According to HSEsol, Al3Cu4W(110) surface (space group No. 123) (t_film = 5.8 Å) has a computed bandgap of 0.00 eV.
At the rev-vdW-DF2 level, Pt2TiZrSi2(010) surface (space group No. 26) (t_film = 7.4 Å) shows a density of states within about 0.2 eV of the Fermi energy of 0.847 states/eV per atom.
According to HSE06+D3(BJ), a neutral Sn interstitial in Sn2GeS3Se3 (space group P3m1) (36-atom cell) has a computed highest occupied to lowest unoccupied eigenvalue gap of 0.000 eV.
According to MACE-MPA-0+D3(BJ) (machine-learned potential), Sr3SSe2 (space group No. 71) has a lowest zone-centre optic mode frequency (negative when imaginary) of 84.69 cm-1.
At the HSE06 hybrid DFT level, the (110) surface of NaAlSe2 (space group I-42d) (9.4 Å film) shows a surface energy of 0.43 J/m2.
According to DFT (PBEsol), Au8Ag3In2 (space group Cmmm) has an average volume per atom of 19.5 Å^3/atom.
At the DFT (PBEsol) level, P_S in EuRbS2 (space group No. 166) (sublattice concentration 1/14) shows a substitution energy of 2.69 eV.
At the HISS level, the (11-20) surface of PtAg3 (space group R-3m) (8.4 Å film) shows a computed bandgap of 0.00 eV.
At the DFT-LDA level, Cr3CN (space group No. 63) shows a density of states within about 0.4 eV of the Fermi energy of 0.854 states/eV per atom.
According to r2SCAN meta-GGA, In3NiPt2La3(10-10) surface (space group No. 189) (t_film = 19.7 Å) has an electron work function of 2.78 eV.
At the r2SCAN meta-GGA level, Ge2MnSe4 (space group No. 166) shows a density of states within about 0.4 eV of the Fermi energy of 0.340 states/eV per atom, a spin polarization ratio near the Fermi energy of 42.48 % and a largest on-site spin moment of 3.939 μ_B.
According to HSE06+D3(BJ), In2Ga2TeSe2S (space group Pm) has a conduction-band effective mass of 0.20 m₀.
At the PBEsol+D3 level, LiRbH2Br2Cl2 (space group No. 5) shows a longitudinal sound speed in the polycrystalline material of 2.798 km s⁻¹, a polycrystalline transverse sound velocity of 1.386 km s⁻¹ and an elastic-constant Debye temperature T_D of 161.7 K.
According to DFT (PBEsol), kotulskite (PdTe) (space group P63/mmc) has an average volume per atom of 21.0 Å^3/atom. Measurements on it find a volume of 21.17 Å³/atom (diffraction).
At the r²SCAN+SOC level, Sn_Tl in TlHf2C MAX phase (sublattice concentration 1/8) shows a density of states within about 0.4 eV of the Fermi energy of 0.242 states/eV per atom.
At the DFT (PBEsol) level, a film, in (10-10) orientation, of RhNaRb2Br6 (ca. 13 Å thick, in the ordered crystal's own setting) shows an a of 7.034 Å, a cell length b of 7.314 Å, an average nearest-neighbor distance of 2.714 Å and a vertical distance between the top and bottom atoms of 10.45 Å.
At the BEEF-vdW level, NbSi7N8O4 (space group No. 1) (pair in the middle configuration) shows a computed max. energy gap near E_F of 2.607 eV and a computed highest occupied to lowest unoccupied eigenvalue gap of 0.562 eV.
At the r2SCAN meta-GGA level, Sc_Pt in L12 AgPt3 (space group No. 221) (sublattice concentration 1/24) shows a density of states within about 0.4 eV of the Fermi energy of 0.751 states/eV per atom.
According to TASK, a sheet of SbP (space group R3m) (5 layers) has a computed bandgap of 0.00 eV.
At the revTPSS level, Al3Ga3P2As4 (space group No. 25) shows a heat of formation of -0.41 eV per atom.
According to RS-DDH, S_O (next to 4 V) in V2Si2O7 (space group No. 227) (sublattice concentration 1/28) has a computed max. energy gap near E_F of 2.474 eV, a computed highest occupied to lowest unoccupied eigenvalue gap of 2.474 eV, a total spin moment m_s of the cell of 16 μ_B and a largest on-site spin moment of 1.692 μ_B.
At the r2SCAN meta-GGA level, ZnTi8Sb2(100) surface (space group No. 12) (t_film = 13.5 Å) shows an electron work function of 4.15 eV.
According to MS-B86bl, Ru_i^{×} in In5Ru4La9 (space group No. 139) (36 atoms/cell) has a density of states within about 0.4 eV of the Fermi energy of 0.691 states/eV per atom.
At the r2SCAN meta-GGA level, ScPo (space group P63/mmc) shows a density of states within about 0.2 eV of the Fermi energy of 0.915 states/eV per atom.
At the DSH level, C_N (site 2 of 4) in GaScY6N8 (space group No. 166) (sublattice concentration 1/24) shows a computed max. energy gap near E_F of 0.835 eV, a computed highest occupied to lowest unoccupied eigenvalue gap of 0.835 eV, a total spin moment m_s of the cell of 1 μ_B and a largest on-site spin moment of 0.618 μ_B.
According to PBEsol+D3, K_Cs^{×} in Cu3K2CsSb2 (space group No. 166) (32-atom supercell, referenced to the pure elements) (remark: doubtful: it includes the strain energy of another functional's geometry) has an energy of formation of 0.42 eV.
According to DFT-LDA, Ga_Al in Al2ZnSc2 (space group No. 127) (sublattice concentration 1/16) has a density of states within about 0.4 eV of the Fermi energy of 0.548 states/eV per atom.
According to r²SCAN+rVV10, AlMnB(010) surface (space group No. 12) (t_film = 7.3 Å) (remark: doubtful: it includes the strain energy of another functional's geometry) has a surface energy of 2.31 J/m2.
At the HSE06 hybrid DFT level, AgBa5(110) surface (space group No. 123) (t_film = 8.8 Å) shows a computed bandgap of 0.00 eV.
At the HSE06 hybrid DFT level, Sn substituting for Ga (site 2 of 3) in Ba2Pt3PdGa4 (space group C222) (1 in 12) shows a substitution energy of 0.09 eV.
According to r2SCAN meta-GGA, ordered InAs0.2Sb0.8(100) surface (space group No. 82) (t_film = 15.2 Å) has a CBM depth below vacuum of 3.64 eV.
According to DFT (PBEsol), In_Ga in Al3GaCo3 (space group No. 166) (sublattice concentration 1/4) has an a of 8.019 Å, a unit cell dimension c of 4.885 Å, a mean distance between the dopant and its 6 nearest neighbours of 2.527 Å and a relative change in mean atomic volume of 1.940 %.